DFT results

calcite CaCO3 in R-3c by DFT (r2SCAN) -> volume 12.3 Å³/atom; vs observed: volume 12.23 Å³/atom (298 K, diffraction)